DFT results

I substituting for S in Ag2S [Cmcm] (1 in 8) was studied in DFT-PBE, where its lattice constant a equals 4.489 Å, its unit-cell parameter b equals 7.922 Å, its c-axis lattice parameter equals 8.017 Å, its average nearest-neighbor distance at the 5-coordinate dopant site equals 2.999 Å and its ΔV_atom/V_atom equals 4.952 %.
PtPdSi2 [#31] was studied in DFT-PBE, where its lattice constant a equals 3.580 Å, its unit-cell parameter b equals 5.620 Å, its c-axis lattice parameter equals 6.049 Å, its mass per unit volume equals 9.761 g/cc, its mean nearest-neighbour (NN) spacing equals 2.443 Å and its minimum distance between any two atoms equals 2.433 Å.
Ba2IrO4 [I4/mmm] was studied in DFT (LDA), where its lattice constant a equals 3.946 Å, its c-axis lattice parameter equals 13.06 Å, its mass per unit volume equals 8.669 g/cc, its mean nearest-neighbour (NN) spacing equals 2.168 Å and its minimum distance between any two atoms equals 1.973 Å. In experiments on it, a = 4.03, c = 13.333 Å (K2NiF4-type layered perovskite, tetragonal).
CdHg2S3 [#156] was studied in DFT-PBEsol, where its lattice constant a equals 4.152 Å, its c-axis lattice parameter equals 10.15 Å, its mass per unit volume equals 6.684 g/cc, its mean nearest-neighbour (NN) spacing equals 2.538 Å and its minimum distance between any two atoms equals 2.531 Å.
Bi_Sn in Mn2ZrSnO6 [#146] (1 in 4) was studied in DFT-PBEsol, where its lattice constant a equals 5.367 Å, its c-axis lattice parameter equals 14.30 Å, its average nearest-neighbor distance at the 6-coordinate dopant site equals 2.320 Å and its ΔV_atom/V_atom equals 0.832 %.
MgIn3 [R-3m] was studied in DFT-PBE, where its lattice constant a equals 6.582 Å, its c-axis lattice parameter equals 8.122 Å, its mass per unit volume equals 6.028 g/cc, its mean nearest-neighbour (NN) spacing equals 3.291 Å and its average distance from Mg to its 12 nearest neighbors equals 3.299 Å.
Na2PdC2 [#164] was studied in DFT (r2SCAN), where its lattice constant a equals 4.432 Å, its c-axis lattice parameter equals 5.244 Å, its mass per unit volume equals 3.285 g/cc, its mean nearest-neighbour (NN) spacing equals 1.946 Å and its minimum distance between any two atoms equals 1.262 Å. When it is measured, a = 4.464 Å (powder diffraction).
Cl_Se in Zn2SSe [#160] (1 in 7) was studied in DFT-PBE, where its lattice constant a equals 3.973 Å, its c-axis lattice parameter equals 19.51 Å, its average nearest-neighbor distance at the 4-coordinate dopant site equals 2.630 Å and its ΔV_atom/V_atom equals 2.030 %.
TaNbAsP [#44] was studied in DFT-PBE, where its lattice constant a equals 3.389 Å, its unit-cell parameter b equals 3.418 Å, its c-axis lattice parameter equals 11.61 Å, its mass per unit volume equals 9.380 g/cc, its mean nearest-neighbour (NN) spacing equals 2.563 Å and its minimum distance between any two atoms equals 2.532 Å.
Within DFT-PBEsol, N_O (site 3 of 8) in LaScTa2O8 [#1] (1 in 16) is found to have a lattice constant a of 3.916 Å, a unit-cell parameter b of 5.411 Å, a c-axis lattice parameter of 7.742 Å, an average nearest-neighbor distance at the 2-coordinate dopant site of 2.035 Å and a ΔV_atom/V_atom of -0.304 %.
Within DFT (r2SCAN), Pt8In2As [#123] is found to have a lattice constant a of 4.011 Å and a c-axis lattice parameter of 11.20 Å. Experiment gives it a = 3.987, c = 11.079 Å (tetragonal).
Within DFT (r2SCAN), Ag_Mo (14-fold site) in Ta3WMo2 [#38] (25% Ag) is found to have a lattice constant a of 3.248 Å, a unit-cell parameter b of 4.595 Å, a c-axis lattice parameter of 13.56 Å, an average nearest-neighbor distance at the 14-coordinate dopant site of 2.976 Å and a ΔV_atom/V_atom of 0.758 %.
Within DFT (r2SCAN), Ag3Cu4Al3 [P3m1] is found to have a lattice constant a of 2.801 Å and a c-axis lattice parameter of 21.21 Å.
α-CuInSe2 was studied in DFT-PBEsol, where its lattice constant a equals 5.766 Å and its c-axis lattice parameter equals 11.61 Å. Experimentally, CuInSe2 (I-42d) has a = 5.79, c = 11.62 Å (chalcopyrite).
Ga_Sn (next to 2 C and 2 Ge) in SnSi2CGe2 [#1] (1 in 6) was studied in DFT (r2SCAN), where its lattice constant a equals 3.704 Å, its unit-cell parameter b equals 7.538 Å, its c-axis lattice parameter equals 8.538 Å, its average nearest-neighbor distance at the 4-coordinate dopant site equals 2.346 Å and its ΔV_atom/V_atom equals -1.575 %.
N_O (site 4 of 4) in MgZnW2O8 [#3] (1 in 16) was studied in DFT-PBE, where its lattice constant a equals 4.740 Å, its unit-cell parameter b equals 5.806 Å, its c-axis lattice parameter equals 4.992 Å, its average distance from the dopant site to its nearest neighbor equals 1.866 Å and its ΔV_atom/V_atom equals 0.927 %.
Pt_Ni in LaNi2Ge2 [#139] (1 in 10) was studied in DFT-PBEsol, where its lattice constant a equals 4.178 Å, its c-axis lattice parameter equals 9.802 Å, its average nearest-neighbor distance at the 4-coordinate dopant site equals 2.502 Å and its ΔV_atom/V_atom equals 1.307 %.
GeTi2VO8 [#35] was studied in DFT-PBE, where its lattice constant a equals 6.456 Å, its unit-cell parameter b equals 6.476 Å and its c-axis lattice parameter equals 5.903 Å.
wurtzite InP [#186] was studied in DFT-PBE, where its lattice constant a equals 4.206 Å and its c-axis lattice parameter equals 6.900 Å. In experiments on InP (P63mc), a = 4.142, c = 6.801 Å (nanostructure, X-ray diffraction).
Within PBE+D3(BJ), In3GaSe3S [P3m1] is found to have a lattice constant a of 3.926 Å and a c-axis lattice parameter of 16.32 Å.
HfTaB2 [#123] was studied in DFT (r2SCAN), where its lattice constant a equals 3.318 Å and its c-axis lattice parameter equals 4.690 Å.
In2Ga2P3As [Cm] was studied in DFT (r2SCAN), where its lattice constant a equals 13.39 Å, its unit-cell parameter b equals 4.035 Å, its c-axis lattice parameter equals 7.050 Å, its mass per unit volume equals 4.750 g/cc, its mean nearest-neighbour (NN) spacing equals 2.428 Å and its lattice angle β of the conventional cell equals 99.86 °.
Within DFT-PBEsol, Ti_Ta in HfTaNb2C4 [#123] (1 in 4) is found to have a lattice constant a of 4.478 Å, a c-axis lattice parameter of 4.469 Å, an average nearest-neighbor distance at the 6-coordinate dopant site of 2.230 Å and a ΔV_atom/V_atom of -0.442 %.
Within DFT (r2SCAN), LuNbO4 [I41/amd] is found to have a lattice constant a of 7.153 Å, a c-axis lattice parameter of 6.607 Å, a mass per unit volume of 6.521 g/cc and a mean nearest-neighbour (NN) spacing of 1.907 Å.
Within DFT-PBEsol, Ni3Ga4 [#12] is found to have a lattice constant a of 11.43 Å, a unit-cell parameter b of 3.779 Å, a c-axis lattice parameter of 4.785 Å, a mass per unit volume of 7.630 g/cc, a mean nearest-neighbour (NN) spacing of 2.402 Å and a lattice angle β of the conventional cell of 106.6 °.
Within DFT (LDA), PdCu7 [Pmmm] is found to have a lattice constant a of 2.594 Å, a unit-cell parameter b of 5.109 Å and a c-axis lattice parameter of 6.895 Å.
A vanadium-for-tungsten substitution in WMoGe2Si2 [#99] (1 in 4) was studied in DFT-PBE, where its lattice constant a equals 3.273 Å, its c-axis lattice parameter equals 8.085 Å, its average nearest-neighbor distance at the 10-coordinate dopant site equals 2.654 Å and its ΔV_atom/V_atom equals -0.556 %.
monoclinic HfO2 [#14] was studied in DFT-PBE, where its lattice constant a equals 5.140 Å, its unit-cell parameter b equals 5.190 Å, its c-axis lattice parameter equals 5.325 Å, its mass per unit volume equals 9.984 g/cc, its mean nearest-neighbour (NN) spacing equals 2.080 Å and its lattice angle β of the conventional cell equals 99.69 °. Experiment gives HfO2 (P21/c) a = 5.117, b = 5.175, c = 5.291 Å (on the paper's own axes) and a density of 10.108 g/cm³ (monoclinic, baddeleyite type, 298 K, X-ray density).
Al5GaN6 [#156] was studied in DFT-PBEsol, where its lattice constant a equals 3.125 Å and its c-axis lattice parameter equals 15.07 Å.
CdI2-type MgBr2 [#164] was studied in PBE+D3(BJ), where its lattice constant a equals 3.817 Å, its c-axis lattice parameter equals 6.265 Å, its mass per unit volume equals 3.868 g/cc, its mean nearest-neighbour (NN) spacing equals 2.672 Å and its avg. interlayer spacing equals 6.265 Å. Measurements on MgBr2 (P-3m1) find a = 3.81, c = 6.26 Å (powder X-ray diffraction) and a density of 3.72 g/cm³ (trigonal).
Within DFT-PBEsol, CoPtNi [P3m1] is found to have a lattice constant a of 2.617 Å, a c-axis lattice parameter of 6.210 Å, a mass per unit volume of 14.09 g/cc, a mean nearest-neighbour (NN) spacing of 2.481 Å and a minimum distance between any two atoms of 2.413 Å.
21R-SiC was studied in DFT-PBEsol, where its lattice constant a equals 3.081 Å and its c-axis lattice parameter equals 52.89 Å. In experiments on it, a = 3.079, c = 52.89 Å (21R).